First-principles data

HfZr2N3 in C2/m was studied in WC, where its density of states within about 0.4 eV of the Fermi level equals 0.306 states/eV per atom and its energy relative to the P2/m order equals -3.652 meV/atom.
δ-TiN (-3% uniaxial strain along [001]) was studied in PET-OMat-S (machine-learned potential), where its lowest optical phonon at the zone centre (negative if imaginary) equals 469.1 cm⁻¹.
SiGe in Pmma was studied in GFN1-xTB (tight binding) (remark: without LO-TO splitting), where its top optical phonon equals 433 cm⁻¹. In the lab, Si0.5Ge0.5 (diamond-type random alloy, Fd-3m) shows a highest zone-centre phonon of 490 cm⁻¹ (film, 300 K, Raman scattering).
monoclinic ordered TlGeBr1.5I1.5 in Cm, no. 8 was studied in PET-OMat-S (machine-learned potential), where its volume equals 44.1 Å³ per atom.
Within revPBE, rhombohedral CrTiCAs in R3m, no. 160 is found to have a density of states within about 0.4 eV of the Fermi level of 0.764 states/eV per atom.
Pt5InSi in P4/mmm was studied in GGA-PBE, where its lattice constant a equals 3.993 Å, its lattice constant c equals 7.150 Å, its density equals 16.29 g/cm³ and its mean distance to the nearest neighbour equals 2.570 Å.
hexagonal Cd2SbI in P-6m2, no. 187 (at 0.5 GPa) was studied in GGA-PBEsol, where its lattice constant a equals 4.238 Å, its lattice constant c equals 7.381 Å, its density equals 6.850 g/cm³, its mean distance to the nearest neighbour equals 2.995 Å and its mean distance from the Cd site to its 7 nearest neighbours equals 3.088 Å.
Ruddlesden-Popper Sr2TiO4 in I4/mmm, no. 139 (+2% biaxial strain in the (110) plane) was studied in rigid-ion Morse (force field), where its energy relative to the unstrained cell equals 8.507 meV/atom and its mean in-plane stress, positive in tension equals 4.730 GPa.
Within GGA-PBEsol, trigonal TaHfSi in P3212, no. 153 is found to have an energy of formation of -0.35 eV per atom.
orthorhombic GeSiCSn in Pmn21, no. 31 (+3% uniaxial strain along [100]) was studied in GGA-PBEsol, where its density of states within about 0.2 eV of the Fermi level equals 0.268 states/eV per atom and its uniaxial stress, positive in tension equals 3.500 GPa.
Within PBE0@PBE, GaAl2N3 in C222 (+1% biaxial strain in the (100) plane) is found to have a calculated smallest direct gap of 5.107 eV. When GaAl2N3 (alloy, P63mc) is measured, the band gap is 4.87 eV (film, optical transmittance and reflectance).
half-Heusler TaFeSb (+1% biaxial strain in the (001) plane) was studied in PET-OMat-S (machine-learned potential), where its energy relative to the unstrained cell equals 3.850 meV/atom and its mean in-plane stress, positive in tension equals 3.518 GPa.
Within PBE+D3(BJ), monoclinic CdSnO2 in P21/m, no. 11 is found to have a volume of 17.2 Å³ per atom.
trigonal Pd3CoSe2Te2 in P3m1, no. 156 was studied in MACE-MPA-0 (machine-learned potential), where its energy of formation equals -0.26 eV per atom.
monoclinic C2SiN4 in Cc, no. 9 (+2.25% shear strain between [010] and [001]) was studied in GGA-PBE (remark: doubtful), where its hole mass (harmonic mean over directions) equals 1.118 m_e.
Within MACE-MPA-0 (machine-learned potential), rhombohedral Mn2Ni4TlGa in R-3m, no. 166 is found to have a lowest optical phonon at the zone centre (negative if imaginary) of 83.53 cm⁻¹.